GaAl₃As₄ (Cm) by PBEsol => lowest optical phonon at the zone centre (negative if imaginary) 65.02 cm⁻¹, mean electronic relative permittivity 10.48, long-wavelength refractive index (mean over directions) 3.237; vs experiment: Al0.75Ga0.25As (alloy, F-43m): refractive index 3.027 (film, at 1550 nm, m-line grating coupling)
HfNbP2 (P-6m2), +1.5% uniaxial strain along [1-100] by PBE => density of states within about 0.2 eV of the Fermi level 0.420 states/eV per atom
HfZrTi₂Ge₄Si₄ (C222), +0.75% uniaxial strain along [010] by CHGNet 0.3.0 (machine-learned potential) => energy relative to the unstrained cell 0.355 meV/atom, uniaxial stress, positive in tension 0.894 GPa
Ni2In-type dirubidium sulfide by PET-OMAD-S (machine-learned potential) => energy relative to the Fm-3m structure 63.52 meV/atom
CdPbSSe (R3m), on the lattice of MgPbSSe by r²SCAN => theoretical smallest direct gap 1.415 eV
rock-salt sodium iodide, +0.5% biaxial strain in the (111) plane by PBE => mean electron effective mass 0.28 m_e
zinc-blende cadmium monosulfide (F4̄3m) by MS2 => volume 25 Å³/atom; vs experiment: volume 24.81 Å³/atom (diffraction)
KLiS₂ (P6₃/mmc) by LDA => mean electron effective mass 0.68 m_e